Task: estimate the LDA result for MoNb$_{6}$ (C2/m).
Answer: calculated band gap 0.00 eV

Task: estimate the LDA result for NbTe$_{4}$ (100) (P4/mcc) (6.5 Å film).
Answer: calculated band gap 0.00 eV
As measured, bulk NbTe4 (P4/mcc) has a band gap of 0 eV (metallic, no gap).

Task: estimate the HISS result for ZnSr$_{2}$PAs (110) (Cmc2$_{1}$) (8.2 Å film).
Answer: calculated band gap 1.80 eV

Q: What does HSE03 give for the (101) surface of Hf4ZnGa (P4/mcc) (4.0 Å film)?
A: The calculated band gap is 0.00 eV.

Task: estimate the TASK result for the (010) surface of Sr2HfPbO6 (P21/c) (11.8 Å film).
Answer: calculated band gap 2.75 eV

Task: estimate the vdW-DF-C09 result for LiC$_{2}$HO$_{2}$ (010) (P-1) (14.1 Å film).
Answer: calculated band gap 2.95 eV

Q: What does r²SCAN give for a (100) film of Co3Ga (about 7 Å thick)?
A: The calculated band gap is 0.00 eV.

Task: estimate the HSEsol result for an atomically thin sheet of 1T-PdSe$_{2}$ (3 layers).
Answer: calculated band gap 0.00 eV
Experiment gives PdSe2 (puckered pentagonal layered, Pbca) an optical gap of 0.9 eV (few layers, film, 5 layers, 300 K, optical absorption).